Computed values

Compound	Space group	Case	Method	Remark	Result	measured
WMoSSe₃	Pm	-	r2SCAN+D3(BJ)	-	theoretical minimum direct band gap 1.389 eV	-
Cu₄SiGeTe₆	Cm	-	HSE06	-	theoretical band gap E_g 0.00 eV	-
BaMoSbO₆	P3̄1c	-	MS1	-	D(E) averaged from about 0.4 eV below to about 0.4 eV above E_F 0.238 states/eV per atom	-
CaGe₄O₉	C2	(010) biaxial strain, ε_∥ = +1%, ε_⊥ = 0	r²SCAN	-	mean nearest-neighbour distance 1.813 angstrom; minimum first-shell coordination distance d_min of O 1.749 angstrom; longest O bond length in the first coordination shell 1.930 angstrom	-
ordered SnSe₀.₇₅Te₀.₂₅	-	two-dimensional structure, with the lattice vectors of Ge₄Se₃Te	PBEsol	doubtful: the cells may differ in a second way, such as a distortion that only some of them made, so their differences needn't come from the stated change	VBM depth below vacuum 3.65 eV	-
LuVPO	Pmma	+2% (100) biaxial strain	MACE-MPA-0+D3(BJ) (machine-learned potential)	-	E(ε) − E(0) 10.66 meV atom⁻¹; mean biaxial stress (tension positive) 4.916 GPa	-
Mg₃Lu₄Al	P4/mmm	(001) biaxial strain, ε_∥ = +2.4%, ε_⊥ = 0	AM05	-	D(E) averaged from about 0.2 eV below to about 0.2 eV above E_F 0.843 states/eV per atom	-
CsZnCoH₆	P312	-	LDA	-	cell volume per atom 11.3 Å3/atom	-
LiHgSeH	R3̄m	-	PBEsol+D3(BJ)	doubtful: it relaxed to a cell whose proportions differ from the given one's by over 8%	directionally averaged hole effective mass (harmonic mean) 0.323 m0	-
Y3Ni2Cu3	P-62m	-	MACE-MPA-0 (machine-learned potential)	-	c44 36.65 GPa; Hill-averaged Poisson ratio 0.326; v_L (polycrystal) 4.136 km/s; transverse sound velocity v_t of the polycrystalline aggregate 2.103 km/s; Debye temperature from elastic constants 264.3 K	-
RhCuSn₃	I4mm	-	PET-OMat-S (machine-learned potential)	-	bulk elastic modulus 65 GPa	-
ordered Ta₀.₅Nb₀.₅Rh₃	P4/mmm	-3% (001) biaxial strain	AM05	-	D(E) averaged from about 0.2 eV below to about 0.2 eV above E_F 0.547 states/eV per atom	-
MgGeO₃ (magnesium metagermanate)	R32	-	DD-r2SCANH	-	theoretical minimum direct band gap 6.399 eV	MgGeO3 (Pbca): optical gap 5.68 eV (polycrystal, 295 K, diffuse reflectance)
Ca₃STe₂	P3̄m1	-	r²SCAN	-	enthalpy of formation -2.06 eV atom⁻¹	-
ZrRuCoGa	F-43m	-	r²SCAN	-	Debye temperature from elastic constants 441.9 K	-
Hf₄Ru₃Co	Pmmm	+0.5% (001) biaxial strain	PET-OMat-S (machine-learned potential)	-	cell volume per atom 16.9 Å3/atom	-